Simulation summary

Formula	Space group	Case	Functional	Remark	Result	experiment
YSc2InN4	R3m	Sc_Y[0] center, 32-atom cell, from the pure elements	PET-OMat-S (machine-learned potential)	-	energy of formation -0.35 eV	-
ordered Ge0.5Si0.5O2	Cmmm	H_i[0] center, 24-atom cell, from the pure elements	revPBE	doubtful: it includes the strain energy of another functional's geometry	energy of formation 2.69 eV	-
B4N2PAs	P3m1	-	r2SCAN meta-GGA	-	near-Fermi-level density of states (DOS, window half-width ≈ 0.2 eV) 0.049 states/eV per atom	-
CoI2	P-3m1	sheet, 1 layer	MACE-MPA-0 (machine-learned potential)	doubtful: it includes the strain energy of another functional's geometry	heat of formation -0.16 eV atom⁻¹	-
TaVCN	Cm	-	GGA-PBE	-	calculated VBM–CBM gap 0.00 eV	-
H2FeO2	-	Mn_Fe center in a sheet, 1 in 7	GGA-PBEsol	doubtful: two programs disagree under PBEsol	electron affinity (EA) 1.57 eV	-
NaKHCl	I-4m2	-	GGA-PBE	-	electron effective mass 0.82 m0	-
AlGaN2	Pca21	-	HSE06@PBE	-	calculated VBM–CBM gap 4.13 eV	-
RuCuAl2	Cmme	(1 1 0) face, 6.4 Å film	GGA-PBE	doubtful: it includes the strain energy of another functional's geometry	surface energy γ 1.60 J/m²	-
HfO2	P42/nmc	(100) surface, 10.8 Å film	optB88-vdW	-	ionization potential (IP) 6.08 eV	-
InAlPAs	P3m1	(11-20) face, 6.1 Å film	GGA-PBEsol	-	nearest-neighbor distance averaged over all atoms 2.415 Å; slab thickness between the outermost nuclei 4.538 Å; closest atom–atom distance 2.316 Å	-
Nb6AsP5	Imm2	(0 1 0) face, 10.0 Å film	GGA-PBE	-	work function 4.71 eV	-
ordered Sn0.5Si0.5	-	thin film exposing the (100) face, about 11 Å thick	GGA-PBE	-	unit-cell parameter a 3.043 Å; unit-cell parameter b 5.359 Å; nearest-neighbor distance averaged over all atoms 2.745 Å; vertical height h between the lowest and highest atoms 8.261 Å	-
Ga4PAsSb2	Cm	-	PET-OMat-S (machine-learned potential)	-	compression modulus 54 GPa	-
SnP	I4mm	(100) surface, 11.6 Å film	PW91	doubtful	near-Fermi-level density of states (DOS, window half-width ≈ 0.2 eV) 0.295 states/eV per atom	-
ordered Ga0.75Al0.25N	P-43m	H_i[0] center, 32-atom cell	GGA-PBEsol	-	maximum host-atom displacement 0.180 Å	-
CoCu	P-6m2	(11-20) face, 3.7 Å film	vdW-DF-cx	-	near-Fermi-level density of states (DOS, window half-width ≈ 0.2 eV) 1.170 states/eV per atom; spin polarisation near the Fermi level -70.46 %; largest atomic spin magnetic moment 1.954 Bohr magnetons	-
WTeMoO9	P3m1	-	GGA-PBE	-	D_calc 5.525 g/cc; nearest-neighbor distance averaged over all atoms 1.901 Å; unit-cell parameter a 5.387 Å; c-axis length 6.594 Å; mean W–neighbor distance (6 nearest neighbors) 1.908 Å; mean Te–neighbor distance (6 nearest neighbors) 1.904 Å	-
AuBe	P213	In substituting for Au, 1 in 16	r2SCAN meta-GGA	-	near-Fermi-level density of states (DOS, window half-width ≈ 0.4 eV) 0.128 states/eV per atom	-
TiSnS2Te2	P3m1	Ga substituting for Sn, 1 in 4	r2SCAN+D3(BJ)	-	substitution energy -0.50 eV	-
Zr2N	P4_2/mnm	Hf_Zr center, 1 in 16	r2SCAN meta-GGA	-	substitution energy 0.01 eV	-
CaFe2PAs	I4mm	(1 0 0) face, 3.9 Å film	GGA-PBE	doubtful	nearest-neighbor distance averaged over all atoms 2.289 Å; slab thickness between the outermost nuclei 3.630 Å; closest atom–atom distance 2.156 Å	-
wurtzite InSb	P63mc	(11-20) surface, 9.4 Å film	GGA-PBE	-	electron affinity (EA) 3.84 eV	InSb (zincblende, F-43m): electron affinity 4.72 eV (300 K)
wolframite-type scandium tantalate	-	(0 1 0) face, 11.4 Å film	HSEsol	-	calculated VBM–CBM gap 5.58 eV	-
alpha-quartz silica	-	(0001) face, 9.1 Å film	HSE06@PBE	-	calculated smallest direct gap 5.702 eV	bulk SiO2 (P42/mnm): optical gap 8.75 eV (single crystal, 290 K, optical absorption threshold)
ordered Cd0.75Mg0.25Se	R-3m	Vac_Se[0] center (next to 6 Cd), 32-atom cell	optB86b-vdW	-	near-Fermi-level density of states (DOS, window half-width ≈ 0.4 eV) 0.123 states/eV per atom	-
ZnCdAl4O8	F-43m	-	PBE+D3(BJ)	-	calculated largest E_g near the Fermi energy 3.301 eV; calculated HOMO-LUMO gap 3.301 eV	-
titanium diselenide	-	Vac_Se[0] center in a sheet, 36-atom cell, Ti-rich	r2SCAN meta-GGA	doubtful: it includes the strain energy of another functional's geometry	energy of formation -0.08 eV	-
rock-salt lead selenide	-	(0 0 1) face, 6.2 Å film	GGA-PBE	-	surface energy γ 0.12 J/m²	-
InGa4AlN6	P3m1	Ga_i[0] center, 36-atom cell	PBE0@PBE	-	calculated HOMO-LUMO gap 1.372 eV; M_tot per cell 1 Bohr magnetons; largest atomic spin magnetic moment 0.129 Bohr magnetons	-
α-copper indium diselenide	-	(1 1 0) face, 8.3 Å film	GGA-PBE	-	electron affinity (EA) 4.42 eV	CuInSe2 (I-42d): electron affinity 4.58 eV
LaIrSi3	I4mm	-	GGA-PBE	-	near-Fermi-level density of states (DOS, window half-width ≈ 0.4 eV) 0.325 states/eV per atom	-